| crystal | symmetry | case | theory | remark | result | expt. |
|---|---|---|---|---|---|---|
| Na2LiAsSe4 | I-4 | - | WC | - | formation energy from the elements -0.7 eV per atom | - |
| tetragonal Ga2Se2Te | I4_1md | - | MS-PBEl | - | V/N 30 Å^3/atom | volume = 28.26 Å³/atom (diffraction) |
| orthorhombic zirconium trisulfide | Cmcm | uniaxial strain ε = +1.5% along [001] | r2SCAN+D3(BJ) | - | hole effective mass mh* harmonically averaged over directions 1.867 m₀; strain energy Es 2.051 meV per atom; uniaxial tensile stress (negative in compression) 2.110 GPa | unstrained ZrS3 (P21/m): hole mass = 0.87 m_e (along b, nano-ARPES) |
| Pd3InSn2 | P6/mmm | on the lattice of Ni3InSn2 | MACE-MPA-0 (machine-learned potential) | - | bulk modulus B 248 GPa | - |
| tetragonal Ba4Sn | I4/m | - | PET-OMAD-S (machine-learned potential) | doubtful: it relaxed to a cell whose proportions differ from the given one's by over 8% | bulk modulus B 10 GPa | - |
| cubic Zr4BN3 | Pm-3m | - | HSE06 hybrid DFT | - | mean density of states in a window of roughly ±0.2 eV centred on EF 0.271 states/eV per atom | - |
| tetragonal NaAgC2 | P4_2/mmc | - | r2SCAN meta-GGA | - | formation energy from the elements 0.5 eV per atom | - |
| tetragonal TiCo2 | I4_1/amd | - | PET-OMat-S (machine-learned potential) | - | V/N 12 Å^3/atom | TiCo2 (Fd-3m): volume = 12.55 Å³/atom (diffraction) |
| hexagonal Pd6In2SnSb | P-6m2 | - | PET-OMat-S (machine-learned potential) | - | bulk modulus B 111 GPa | - |
| tetragonal SiGeS4 | I-4 | (100)-plane biaxial strain: -1% | SCAN | - | conduction-band effective mass 0.99 m₀ | - |
| rhombohedral Co2Pt2Rh3 | R3m | - | GAM | doubtful: it includes the strain energy of another functional's geometry | formation energy from the elements 0.0 eV per atom | - |
| orthorhombic silver antimony telluride | Cmmm | in the unit cell of AuSbTe2 | DFT-LDA | - | mean density of states in a window of roughly ±0.2 eV centred on EF 0.419 states/eV per atom | - |
| tetragonal TaCo2Ga | P4/mmm | - | WC | - | V/N 13 Å^3/atom | TaCo2Ga (Fm-3m): volume = 12.99 Å³/atom (diffraction) |
| trigonal Pb5CdSe3Te3 | P3m1 | - | r2SCAN meta-GGA | - | V/N 31 Å^3/atom | - |
| rhombohedral GeBr3 | R-3 | - | HSE06+D3 | doubtful | hole effective mass mh* harmonically averaged over directions 2.234 m₀ | - |
| cubic Mg7Sn | Fm-3m | (001)-plane biaxial strain: +3% | r2SCAN meta-GGA | - | mean density of states in a window of roughly ±0.2 eV centred on EF 0.382 states/eV per atom; strain energy Es 6.955 meV per atom; half-trace of the in-plane stress tensor (compression negative) 1.285 GPa | - |
| monoclinic W2ReS4Se2 | Cm | - | r2SCAN+D3(BJ) | - | cell length a 12.70 Å; unit-cell parameter b 3.231 Å; unit-cell parameter c 9.712 Å; theoretical density 8.271 g/cm³; mean distance to the closest neighbouring atom 2.421 Å; β (conventional cell) 122.2 ° | - |
| monoclinic KBi2NbSe6 | C2/m | - | DFT (PBEsol) | - | V/N 29 Å^3/atom | - |
| monoclinic C10H10Br2O2 | Cc | at 2 GPa | r2SCAN+D3(BJ) | - | hole effective mass mh* harmonically averaged over directions 2.083 m₀ | - |
| rhombohedral PtNi3O6 | R3 | - | HSE06 hybrid DFT | not the ground state | net magnetization 0.4 Bohr magnetons per atom | - |
| tetragonal PrMo2Si2C | P4/mmm | (001)-plane biaxial strain: -2.25% | r2SCAN meta-GGA | - | V/N 16 Å^3/atom | unstrained PrMo2Si2C (P4/mmm): volume = 16.01 Å³/atom (295 K, diffraction) |
| Bi3Se2S2 | C2/m | - | DFT (PBEsol) | - | mean density of states in a window of roughly ±0.2 eV centred on EF 0.392 states/eV per atom | - |
| beta-quartz silica | - | uniaxial strain ε = -1.6% along [0001] | r2SCAN meta-GGA | doubtful | hole effective mass mh* harmonically averaged over directions 2.404 m₀ | - |
| orthorhombic manganese tetraboride | Pnnm | +2.25% [100] uniaxial strain, lateral dimensions fixed | DFT (PBEsol) | - | mean density of states in a window of roughly ±0.2 eV centred on EF 0.205 states/eV per atom; spin polarization near EF -9.56 %; maximum atom-resolved spin moment 0.532 μ_B; strain energy Es 5.167 meV per atom; uniaxial tensile stress (negative in compression) 11.50 GPa | - |
| orthorhombic barium magnesium fluoride | Cmcm | uniaxial strain ε = +3% along [010] | HSE06 hybrid DFT | - | cell length a 4.159 Å; unit-cell parameter b 14.96 Å; unit-cell parameter c 5.724 Å; theoretical density 4.432 g/cm³; mean distance to the closest neighbouring atom 2.086 Å; minimum first-shell coordination distance d_min of Ba 2.610 Å | unstrained BaMgF4 (Cmc21): density = 4.5 g/cm³ |
| TiSn3S4Se4 | Pm | - | r2SCAN+rVV10 | - | mean density of states in a window of roughly ±0.4 eV centred on EF 0.206 states/eV per atom | - |
| orthorhombic bromine pentafluoride | Cmc2_1 | - | DFT-LDA | - | conduction-band effective mass 2.73 m₀ | - |
| rhombohedral TiNbMo2O6 | R3 | - | SevenNet-l3i5 (machine-learned potential) | doubtful: it relaxed to a cell whose proportions differ from the given one's by over 8% | V/N 12 Å^3/atom | - |
| rhombohedral Y3N2 | R-3m | - | r2SCAN+rVV10 | - | formation energy from the elements -1.6 eV per atom | - |
| zeta′-Au5Sn | - | (0001)-plane biaxial strain: +1.5% | HSE06 hybrid DFT | doubtful: the k-mesh, or the interpolation on it, may be too coarse | mean density of states in a window of roughly ±0.2 eV centred on EF 0.250 states/eV per atom; strain energy Es 3.649 meV per atom | - |
| cubic NaAc2RuSe6 | Fm-3m | - | PBEsol+SOC | not the ground state | maximum atom-resolved spin moment 0.819 μ_B; highest atom-resolved orbital moment mL in absolute value 0.003 μ_B | - |
| tetragonal CoPd3 | P4/nmm | in the unit cell of CoNi3 | MS0 | - | mean density of states in a window of roughly ±0.2 eV centred on EF 0.958 states/eV per atom; spin polarization near EF -13.45 %; maximum atom-resolved spin moment 1.760 μ_B | unstrained CoPd3 (alloy, Fm-3m): ordered moment = 2 μB (for Co, neutron diffuse scattering) |